DFT results

## Mg2In2I3BrCl2 in Fmmm
DFT-HSE06 results
crystallographic density Dx: 4.196 g/cm³
average nearest-neighbour interatomic distance: 2.860 Å
a-axis lattice constant: 9.637 Å
b-axis length: 11.24 Å
lattice parameter c: 11.83 Å
average distance from Br to its 2 nearest neighbors: 2.691 Å

## Zr2MgIn intermetallic in No. 47
DFT-r2SCAN results
V/N: 22 A^3/atom

## calcium tin selenide CaSn2Se3 in No. 164
MACE-MPA-0 (machine-learned potential) results
remark: without LO-TO splitting
maximum zone-center phonon frequency (no LO-TO splitting): 213 cm-1

## ordered Ba0.8Ca0.2Se in No. 166, [0001]–[1-100] shear strain: +1.12%
DFT-r2SCAN results
theoretical direct gap Eg,dir: 2.637 eV

## AlMoB MAB phase
DFT-r2SCAN results
V/N: 12 A^3/atom
measured: volume 11.61 Å³/atom (diffraction)

## barium silver carbide BaAgC2 in No. 123
OFR2 results
remark: doubtful
Fermi-surface average of vF: 2.378 10⁵ m/s

## MoZn3 intermetallic in No. 221
DFT-r2SCAN results
V/N: 14 A^3/atom

## rubidium sodium gallium iodide Rb2NaGaI4 in No. 10, at p = 2 GPa
DFT-r2SCAN results
V/N: 38 A^3/atom

## SrPbCdO2Br2 in Cm
vdW-DF-C09 results
V/N: 22 A^3/atom

## SrNiAuCd in R3m
DFT-r2SCAN results
a-axis lattice constant: 4.541 Å
lattice parameter c: 15.75 Å
crystallographic density Dx: 8.071 g/cm³
average nearest-neighbour interatomic distance: 2.729 Å
shortest Sr–neighbor distance in the first coordination shell: 2.929 Å
distance from Sr to its farthest first-shell neighbor: 3.526 Å

## cesium rubidium nickel oxide CsRb3Ni2O4 in No. 38
BEEF-vdW results
max. atomic spin moment ms: 1.204 Bohr magnetons
Cs2NiO2–Rb2NiO2 mixing energy (I4/mmm endmembers as reference): 6.388 meV per atom

## palladium(IV) oxide (PdO2) in No. 164
vdW-DF3-opt1 results
average electron effective mass: 0.71 m_0

## chalcopyrite zinc tin diphosphide in No. 122
DFT-PBEsol results
remark: without LO-TO splitting
maximum zone-center phonon frequency (no LO-TO splitting): 350 cm-1

## CoPdSn2 in P-3m1
DFT-HSE06 results
theoretical electronic band gap: 0.0 eV

## CdAgPO4 in No. 82, in the unit cell of NaCdPO4
DFT-r2SCAN results
remark: without LO-TO splitting
maximum zone-center phonon frequency (no LO-TO splitting): 1024 cm-1

## Sn2S2SeTe in No. 156, uniaxial [1-100] strain of -1%
rVV10 results
remark: without LO-TO splitting
maximum zone-center phonon frequency (no LO-TO splitting): 285 cm-1

## ruthenium germanide RuGe in No. 166
AM05 results
density of states within about 0.2 eV of the Fermi energy: 1.161 states/eV per atom
Fermi-surface average of vF: 2.831 10⁵ m/s

## yttrium oxide fluoride (YOF) in No. 216, in the unit cell of LaOF
DFT-HSE06 results
theoretical direct gap Eg,dir: 6.357 eV
measured: unstrained YOF (R-3m): band gap 7.2 eV (powder)

## Ni3In2Sn in P6/mmm
DFT-r2SCAN results
ρ0λ along c: 7.274 10⁻¹⁶ Ω m²

## Mg6S5Se in No. 164
r2SCAN+SOC results
mh* (harmonic average over directions): 0.547 m_0

## HgRa2SeO6 in No. 225
PET-MAD-S 1.6 (machine-learned potential) results
softest optical mode frequency at q = 0 (negative if unstable): 82.00 cm-1

## Pt2B3 in P63/mmc
DFT (LDA) results
density of states within about 0.2 eV of the Fermi energy: 0.298 states/eV per atom

## ZrAsSe in C2/m
PET-OMAD-S (machine-learned potential) results
V/N: 20 A^3/atom

## BeGeN2 in No. 122
GLLB-SC results
mh* (harmonic average over directions): 0.567 m_0